Computed values

r2SCAN+U predicts that Tl2Mo4O13 (P63) (temperature: 300) has a largest principal value of the r2SCAN+U BTE lattice thermal conductivity tensor at 300 K of 0.77 W m⁻¹ K⁻¹, a directionally averaged isotopically pure lattice thermal conductivity κ_lat at 300 K from the Boltzmann transport equation with r²SCAN+U of 0.64 W m⁻¹ K⁻¹, a r2SCAN+U BTE 4ph share of heat-carrying phonon scattering at T = 300 K of 15.0 %, a Λ50 (r2SCAN+U phonon BTE, 300 K) of 2.0 nm, a κph,a (300 K, r2SCAN+U BTE) of 0.77 W m⁻¹ K⁻¹ and a b-axis lattice thermal conductivity κl at T = 300 K from Boltzmann transport theory at the r²SCAN+U level of 0.77 W m⁻¹ K⁻¹.
DFT (r2SCAN) predicts that Ta6O7 (Fm-3m) has a volumetric mass density of 12.78 g/cc, a decomposition energy (negative if stable) of 118 meV per atom, a cohesive energy Ec of 7.44 eV atom⁻¹ and a DOS at EF of 0.02 per eV per atom.
HSEsol gives HgS (Pa-3) a magnetic moment of 0.00 μB per atom.
hybrid DFT (HSE06) predicts that Zn2BaP2 (P-3m1) has a volume of 22.3 Å^3/atom. When Zn2BaP2 (I4/mmm) is measured, the volume is 21.37 Å³/atom (diffraction).
DFT (r2SCAN) gives BeGaNS (R3m) an enthalpy of formation of -0.92 eV atom⁻¹.
DFT (r2SCAN) gives Be4Ba3Si4B4O21 (P21) a shear modulus μ of 87 GPa and a Young's modulus (Y) of 208 GPa.
DFT (r2SCAN) gives the Zn3HgPt4(001) surface (P4/mmm) (differently terminated) a surface energy of 1.21 J/m^2.
r2SCAN+rVV10 predicts that MgAl2Te4 (Amm2) (temperature: 300) has a maximum directional lattice thermal conductivity at 300 K from the Boltzmann transport equation with r2SCAN of 9.49 W m⁻¹ K⁻¹, a direction-averaged phonon thermal conductivity of the isotopically pure crystal at 300 K from the Boltzmann transport equation with r2SCAN of 6.12 W m⁻¹ K⁻¹, a 4ph scattering rate Γ_4ph normalised by the total rate for heat-carrying modes at 300 K (BTE with r2SCAN force constants) of 14.0 %, a r2SCAN BTE mean free path Λ50 at 50% thermal conductivity accumulation at 300 K of 37.3 nm, a lattice thermal conductivity along the a axis at 300 K from the Boltzmann transport equation with r2SCAN of 9.49 W m⁻¹ K⁻¹ and a κ_lat,b (300 K, BTE, r2SCAN) of 5.57 W m⁻¹ K⁻¹.
r2SCAN+rVV10 gives lutetium monotelluride (P-6m2) (remark: the magnetic order is undecided) a largest site-resolved magnetic moment of 0.28 Bohr magnetons, a magnetization of 0.17 T, a spin polarization ratio at the Fermi energy (absolute value) of 31 % and an E(lowest non-FM order) − E(FM) of 0.0 meV per magnetic atom.
r2SCAN0 predicts that ZrTm2O5 (C2/m) (remark: 4f levels left out) has a calculated bandgap of 6.88 eV.
DFT (r2SCAN) predicts that LaNF (C2/m) has a calculated bandgap of 1.52 eV.
DFT (r2SCAN) gives SnInHf4C2 (P-6m2) a shear modulus μ of 100 GPa and a Young's modulus (Y) of 243 GPa.
DFT (r2SCAN) gives the (010) surface of LaNbO4 (Cmc21) a surface energy of 0.76 J/m^2.
DFT (r2SCAN) predicts that MgCu2-type Fe2Y has a volumetric mass density of 6.71 g/cc, a decomposition energy (negative if stable) of 60 meV per atom, a cohesive energy Ec of 4.44 eV atom⁻¹ and a DOS at EF of 1.15 per eV per atom.
r2SCAN+rVV10 predicts that the sodium tin bromide(10-14) surface (R3c) has a surface energy of 0.21 J/m^2.
DFT (r2SCAN) gives AgCd3 (P-6m2) an enthalpy of formation of -0.03 eV atom⁻¹. Experiment gives AgCd3 (P63/mmc) a formation enthalpy of -20.6 kJ/mol (298 K).
HSE06+D3 predicts that Bi2CaO4 (R-3m) has a magnetic moment of 0.00 μB per atom.
hybrid DFT (HSE06) gives YRhB2O6 (R32) a calculated smallest direct gap of 3.63 eV.
Boltzmann equation in r2SCAN+U predicts that Cu2Ba2O5 (Pna21) has a wave-like tunneling fraction of the lattice thermal conductivity at 300 K from the Boltzmann transport equation with r2SCAN+U of 12.72 %, a ratio of maximum to minimum directional lattice thermal conductivity at 300 K from the Boltzmann transport equation with r2SCAN+U of 1.23, a lowest directional κL at 300 K (r2SCAN+U, phonon BTE) of 2.10 W m⁻¹ K⁻¹, a mean relative phonon linewidth at 300 K (BTE, r2SCAN+U) of 2.20 % and a r2SCAN+U BTE lattice thermal conductivity κ_lat at 300 K, averaged over x, y and z of 2.32 W m⁻¹ K⁻¹.
r2SCAN+rVV10 predicts that the (021) surface of Ca4(O2)F6 (Cmmm) has an E_vac − E_VBM of 5.29 eV.
r2SCAN+rVV10 gives InCs2AsTe (C2/m) an enthalpy of formation of -0.84 eV atom⁻¹.
DFT (PBEsol) predicts that Al4Cu3Si4 (Ibam) has a bulk modulus K of 103 GPa.
DFT (r2SCAN) predicts that Ir3ScB (Pm-3m) has a volume of 14.0 Å^3/atom. As measured, it has a volume of 12.79 Å³/atom (diffraction).
hybrid DFT (HSE06) predicts that ZnBi2 (P41212) has a calculated smallest direct gap of 0.54 eV.